DFT results

Compound  Symmetry  Case  Theory  Theoretical band gap [eV]  expt.
cubic NbMoNiAl  #216  -  GGA-PBEsol  0.00  -
MgB2GeN4  I-42m  -2.4% uniaxial strain along [100]  HSE  4.27  -
hafnium tin carbide MAX phase  #194  -  HSE  0.00  -
SnPb4SeTe4  C2/m  +2% uniaxial strain along [001]  HSE  0.62  -
rhombohedral MgCN₂ (magnesium carbodiimide)  #166  -2% biaxial strain in the (0001) plane  evGW@r²SCAN  6.99  -
trigonal VTa₃Nb₂C₆  #156  -  HSE  0.00  -
trigonal Ti₂ZrS₄Se₂  #156  -0.5% biaxial strain in the (0001) plane  DFT-LDA  0.00  -
AgAlSe2  P3m1  +1.5% uniaxial strain along [1-100], other dimensions held  GLLB-SC  1.92  unstrained AgAlSe2 (I-42d): band gap = 2.55 eV
D0a TiCu₃  -  -1.5% uniaxial strain along [100]  HSE  0.00  -
Hf3As4  I-43d  -  HSE  0.00  -
Ta2Ru3Al  Cmmm  -  r²SCAN  0.00  -
BaLaS2F  P4/nmm  -0.5% biaxial strain in the (100) plane  revPBE0  2.15  -